First-principles data

compound & space group & case & method & remark & result & observed \\
\hline
triclinic Cu$_{2}$InAlO$_{4}$ & P$\bar{1}$, no. 2 & Zn$_{Al}$, 1 in 4 & DFT (PBE) & - & unit-cell edge length a 3.156 Å; cell length b 5.487 Å; unit-cell edge length c 6.038 Å; ⟨d⟩ from the doped site to its 6 NNs 2.181 Å; change in average atomic volume 1.872 % & - \\
trigonal SrMn$_{2}$P$_{2}$ & P$\bar{3}$m1, no. 164 & - & DFT (PBEsol) & - & electronic density of states near the Fermi level (within about 0.4 eV) 0.722 states/eV per atom; near-E$_{F}$ spin polarization 3.55 %; maximum site-projected spin moment 1.723 μ_B & - \\
α-NaAlO$_{2}$ & - & H$_{i}^{×}$, 52-atom cell & DFT (r2SCAN) & - & net spin magnetisation per cell 1 μ_B; maximum site-projected spin moment 0.545 μ_B & - \\
monoclinic BiSbSeTe$_{2}$ & C2/m, no. 12 & - & MACE-MPA-0+D3(BJ) (machine-learned potential) & - & modulus of rigidity (Hill average) 17.85 GPa; VRH-averaged elastic modulus E 45.51 GPa & - \\
monoclinic NiNbO$_{4}$ & P2/c, no. 13 & (010) face, 10.9 Å film & r²SCAN+rVV10 & - & magnetic moment 0.2 μB per atom & - \\
triclinic Y$_{2}$TaNbO$_{8}$ & P1, no. 1 & - & DFT (PBE) & - & ΔH$_{mix}$ relative to YNbO$_{4}$ (P21) and YTaO$_{4}$ (P21) 0.728 meV/atom & - \\
tetragonal CoF$_{2}$ & P4$_{2}$/mnm, no. 136 & F$_{i}^{×}$, 24-atom cell, Co-rich & RPBE & doubtful: it includes the strain energy of another functional's geometry & formation energy E$_{f}$ 1.8 eV & - \\
ZnAl$_{2}$O$_{4}$ spinel & - & - & DFT (LDA) & - & average volume per atom 9 A^3/atom & volume = 9.46 Å³/atom (diffraction) \\
Mg5Zn2O7 & P-1 & - & PBE0@PBE & - & calculated maximum gap around the Fermi energy 5.322 eV; calculated energy gap between occupied and unoccupied states 5.322 eV & - \\
r-BN & - & - & DFT (r2SCAN) & - & calculated minimum direct band gap 5.366 eV & BN (hexagonal layered, P63/mmc): smallest direct gap = 6.36 eV (film, 300 K, photocurrent excitation spectroscopy) \\
Ti2CO2 & I-4m2 & sheet, 3 layers & optB88-vdW & - & cleavage energy 0.6 J m-2 & - \\
tetragonal WMoO$_{6}$ & P4mm, no. 99 & Ta$_{W}$, 1 in 4 & DFT (PBE) & doubtful & net spin magnetisation per cell 0.132 μ_B; maximum site-projected spin moment 0.010 μ_B & - \\
CoNi2Si6 & P-3m1 & (10-10) surface, 6.6 Å film & vdW-DF & - & vacuum work function 4.7 eV & - \\
monoclinic Ge$_{2}$Sb$_{2}$Te$_{5}$ & Cm, no. 8 & (010) face, 12.0 Å film & SCAN & - & conduction band minimum below the vacuum level 4.1 eV & - \\
rhombohedral perovskite BiAlO$_{3}$ & - & (11$\bar{2}$0) face, 10.8 Å film & HSE06@PBE & - & conduction band minimum below the vacuum level 3.1 eV & - \\
rhombohedral NiAl$_{6}$ & R$\bar{3}$m, no. 166 & (11$\bar{2}$0) face, 4.2 Å film & DFT (r2SCAN) & doubtful & electronic density of states near the Fermi level (within about 0.2 eV) 0.589 states/eV per atom & - \\
monoclinic Mg$_{2}$Zn$_{3}$S$_{4}$Se & Cm, no. 8 & Se$_{S}^{×}$ (site 2 of 4), 30-atom cell & PBE0@PBE & - & calculated maximum gap around the Fermi energy 3.730 eV; calculated energy gap between occupied and unoccupied states 3.730 eV & - \\
orthorhombic CdZnSe$_{2}$ & Pmc2$_{1}$, no. 26 & - & PET-OMat-S (machine-learned potential) & - & average volume per atom 27 A^3/atom & - \\
cubic BaSrZrTiO$_{6}$ & F$\bar{4}$3m, no. 216 & - & DFT (PBEsol) & doubtful: the cell and its end members may not have kept one structure & ΔH$_{mix}$ relative to Ba$_{2}$ZrTiO$_{6}$ (Fm$\bar{3}$m) and Sr$_{2}$ZrTiO$_{6}$ (Fm$\bar{3}$m) 4.730 meV/atom & - \\
monoclinic ZrSnS$_{4}$ & P2/m, no. 10 & 2D form, 3 layers & DFT (LDA) & - & cleavage energy 0.3 J m-2 & - \\
rhombohedral SnP$_{3}$ & R$\bar{3}$m, no. 166 & (10$\bar{1}$1) face, 10.9 Å film & PBE+D3 & - & calculated E$_{gap}$ 0.0 eV & - \\
monoclinic SnGe$_{4}$SeTe$_{4}$ & Cm, no. 8 & - & rev-vdW-DF2 & - & unit-cell edge length a 7.305 Å; cell length b 4.217 Å; unit-cell edge length c 18.13 Å & - \\
M-type LuTaO$_{4}$ & C2/c, no. 15 & (010) face, 10.9 Å film & MACE-MPA-0 (machine-learned potential) & - & specific surface energy 1.3 J m-2 & - \\
trigonal ZrSiC$_{2}$ & P3m1, no. 156 & - & DFT (PBEsol) & - & calculated maximum gap around the Fermi energy 0.815 eV; calculated energy gap between occupied and unoccupied states 0.815 eV & - \\